Computed values

When PtNi3SiGe3 (space group Pm) (-2% biaxial strain in the (001) plane) is calculated with GGA-PBEsol, the maximum first-shell bond length around silicon is 2.425 Å and the out-of-plane strain normal to (001) is 2.255 %. When Pb2AlTaO6 (space group P4/mmm) (at 8 GPa) is calculated with PET-OMAD-S (machine-learned potential), the V/N is 11.7 Å^3/atom. We ran GGA-PBEsol on Sn4S3Se (space group Cmmm) (+0.75% biaxial strain in the (001) plane) and found that its maximum first-shell bond length around sulfur is 2.920 Å and its out-of-plane strain normal to (001) is -0.573 %. When NaTlSb2Se4 (space group C2/m) (-1% uniaxial strain along [001]) is calculated with HSE06@PBE, the computed E_gap is 0.63 eV. When YTaCu2Si4 (space group P4mm) (+1.6% biaxial strain in the (110) plane) is calculated with MACE-MPA-0 (machine-learned potential), the V/N is 16.2 Å^3/atom. We ran WC on Mn2SnS4 (space group Cmmm) (+1.2% biaxial strain in the (001) plane) and found that its magnetic moment is 0.00 Bohr magnetons per atom. When Co7NiP4 (space group Pm) is calculated with GGA-PBE, the a-axis lattice constant is 5.550 Å, the unit-cell parameter b is 3.499 Å, the c is 6.587 Å and the lattice parameter β (conventional cell) is 90.30 degrees. When HfMoNi (space group Imma) (-1.5% biaxial strain in the (001) plane) is calculated with SevenNet-0 (machine-learned potential), the strain-induced change in total energy is 3.119 meV/atom and the mean in-plane stress (negative in compression) is -2.132 GPa. Experimentally, LuMn6Sn6 (P6/mmm) has a = 5.508, c = 8.989 Å (powder X-ray diffraction). When kagome LuMn6Sn6 (space group P6/mmm) (spins alternating (0001) planes) is calculated with GGA-PBE, the a-axis lattice constant is 5.469 Å, the c is 8.961 Å, the volumetric mass density is 8.705 g/cm³ and the average nearest-neighbour interatomic distance is 2.767 Å. When Hf5CN4 (space group R-3m) (+2% uniaxial strain along [0001]) is calculated with SevenNet-l3i5 (machine-learned potential), the strain-induced change in total energy is 4.185 meV/atom and the uniaxial stress (tension positive) is 5.684 GPa. We ran PET-OMAD-S (machine-learned potential) on NbWO4 (space group P21/c) (+1.5% shear strain between [010] and [001]) and found that its strain-induced change in total energy is 0.254 meV/atom and its shear stress τ is 0.475 GPa. We ran r²SCAN on Ga2InBAs4 (space group Pm) (+3.6% biaxial strain in the (001) plane) and found that its maximum first-shell bond length around boron is 2.355 Å and its out-of-plane strain normal to (001) is -1.850 %. When LiBiSn2O6 (space group P4/mmm) is calculated with SevenNet-0+D3(BJ) (machine-learned potential), the V/N is 13.2 Å^3/atom. When WMo2VS8 (space group Imm2) is calculated with PBE+D3(BJ), the V/N is 17.1 Å^3/atom. When HfZr2WF12 (space group R-3m) is calculated with DFT-LDA, the a-axis lattice constant is 6.169 Å, the c is 23.92 Å, the volumetric mass density is 4.883 g/cm³, the average nearest-neighbour interatomic distance is 2.017 Å, the minimum first-shell distance around W is 2.017 Å and the maximum first-shell bond length around tungsten is 2.017 Å. We ran SevenNet-0 (machine-learned potential) on Sn2GeSiO8 (space group Cmm2) (-4.5% uniaxial strain along [001]) and found that its strain-induced change in total energy is 25.17 meV/atom and its uniaxial stress (tension positive) is -17.32 GPa. When RbMnSb (space group P4/nmm) (-1.5% biaxial strain in the (001) plane) is calculated with GGA-PBEsol (remark: doubtful), the electron band mass is 1.53 m_e. We ran WC on Ga2AlN3 (space group P3m1) (P3m1 order with 17% unlike pairs) and found that its ΔE_f is -1.07 eV atom⁻¹. We ran PBEsol+D3(BJ) on Zn5S3Te2 (space group I-4m2) (remark: without LO-TO splitting) and found that its highest optical phonon frequency at Γ is 313 cm-1. When ScPb2NbO6 (space group Amm2) is calculated with GGA-PBE, the V/N is 14.4 Å^3/atom. We ran PET-OMat-S (machine-learned potential) on ScAl3C3 (space group P-6m2) (remark: without LO-TO splitting) and found that its highest optical phonon frequency at Γ is 705 cm-1. We ran r²SCAN on KLaTi2O6 (space group P4/mmm) and found that its V/N is 12.0 Å^3/atom. We ran GGA-PBE on HfZrO4 (space group P21) (+1.6% biaxial strain in the (100) plane, other dimensions held) (remark: doubtful) and found that its hole effective mass (harmonic mean over directions) is 2.748 m_e. We ran GGA-PBEsol on Cs2CrCl4 (space group I4/mmm) and found that its ΔE_f is -1.62 eV atom⁻¹.